Simulation summary

MnO2 (Pnnm), (001) biaxial strain, ε_∥ = +1.5%, ε_⊥ = 0; PBEsol; D(E) averaged from about 0.2 eV below to about 0.2 eV above E_F: 0.252 states/eV per atom; highest spin magnetic moment among all atomic sites: 2.458 μ_B; E_strain: 6.332 meV/atom; mean in-plane stress (negative in compression): 7.750 GPa [experimental value: unstrained MnO2 (P42/mnm): ordered moment = 2.34 μB (for Mn)]
Eu2STe (Pmc2_1); SevenNet-l3i5 (machine-learned potential); ΔH_f: -1.78 eV per atom
vysotskite (PdS), uniaxial [100] strain of -1.2%; HSE06; computed minimum direct band gap: 1.086 eV; E_strain: 0.951 meV/atom; applied uniaxial stress (σ > 0 for tension): -1.412 GPa [experimental value: unstrained PdS (P42/m): band gap = 1.6 eV]
Ta6V2Pd (Immm), under uniaxial strain of +1.5% in the [010] direction, other dimensions fixed; BEEF-vdW; D(E) averaged from about 0.2 eV below to about 0.2 eV above E_F: 0.962 states/eV per atom; E_strain: 3.314 meV/atom; applied uniaxial stress (σ > 0 for tension): 4.094 GPa
Bi (I4/mmm); PET-MAD-S 1.6 (machine-learned potential); C44: 20.13 GPa; Poisson's ratio (Hill): 0.409; longitudinal sound velocity v_l (polycrystalline): 2.518 km s⁻¹; transverse elastic wave velocity in the polycrystal: 0.988 km s⁻¹; θ_D from elastic constants: 106.2 K [experimental value: Bi (R-3m): Poisson's ratio = 0.33 (isotropic), longitudinal speed of sound = 2200 m/s (polycrystal), Debye temperature = 119 K (low-temperature value); Bi (α-As type, R-3m): transverse speed of sound = 1140 m/s]
SrCo2O3 (Cmmm), +2.25% [001]/[010] shear strain; HSE06 (remark: doubtful); highest spin magnetic moment among all atomic sites: 0.935 μ_B
AgSnBi (I4mm); r2SCAN+rVV10 (remark: doubtful: the k-mesh, or the interpolation on it, may be too coarse); a: 3.347 angstrom; lattice parameter c: 13.31 angstrom
Bi2S3 (P2_1/m), constrained to the Bi2Se3 lattice; PBEsol (remark: doubtful); average electron effective mass: 0.31 m0 [experimental value: Bi2S3 (Pnma): electron mass = 0.76 m_e (polycrystal, 3.4e+19 carriers per cm³, 295 K)]
C8O4Se2 (Pnnm), at 1 gigapascals; r2SCAN+D3(BJ); cell volume per atom: 13.9 Å³/atom [experimental value: C8O4Se2 (Pnnm) at ambient pressure: volume = 15.39 Å³/atom (diffraction)]
Ga7NP3As3 (R3m), at 3 GPa; HSE06; computed E_gap: 0.00 eV
Co5Si6 (Immm); r2SCAN+rVV10; D(E) averaged from about 0.4 eV below to about 0.4 eV above E_F: 0.207 states/eV per atom; spin polarization near the Fermi level: 20.12 %; highest spin magnetic moment among all atomic sites: 0.989 μ_B
TiTaCr2N4 (Pmm2), at 4.5 gigapascals; SCAN (remark: doubtful); D(E) averaged from about 0.2 eV below to about 0.2 eV above E_F: 0.401 states/eV per atom; spin polarization near the Fermi level: -2.54 %; highest spin magnetic moment among all atomic sites: 2.476 μ_B
InAl2BSb4 (P-4m2), on the lattice of InGa2BSb4; revTPSS; computed E_gap: 0.00 eV
SrPtPb (P2_13); PBEsol; computed E_gap: 0.00 eV
BaScAgSe3 (P2_1/m), +1.6% (001) biaxial strain; WC; average electron effective mass: 0.56 m0
CoCr2SnO6 (R3); r2SCAN; cell volume per atom: 10.5 Å³/atom
Rb2MnBr4 (Fmmm), under uniaxial strain of +2% in the [001] direction, other dimensions fixed; optPBE-vdW; net spin moment: 0.00 μB/atom
H4CuO2Cl2 (Pmna), at 7.5 GPa; r2SCAN+D3(BJ) (remark: doubtful); harmonic average of the effective mass of holes over crystal directions: 2.734 m0
InScN2 (Pmc2_1); LDA; cell volume per atom: 14.5 Å³/atom
Ga7AlN2Sb6 (R3m); r2SCAN; ΔH_f: 0.01 eV per atom
Zn2Cd3S3Te2 (R3m); r2SCAN; computed minimum direct band gap: 0.286 eV
C20H16 (P-1), at 3 GPa; TPSS (remark: doubtful); harmonic average of the effective mass of holes over crystal directions: 2.474 m0
Ni6CuAgGa4 (I4/mmm); PET-OMat-S (machine-learned potential) (remark: doubtful: it relaxed to a cell whose proportions differ from the given one's by over 8%); ΔH_f: -0.22 eV per atom
Zr3Ta5N8 (Amm2); rVV10; D(E) averaged from about 0.4 eV below to about 0.4 eV above E_F: 0.340 states/eV per atom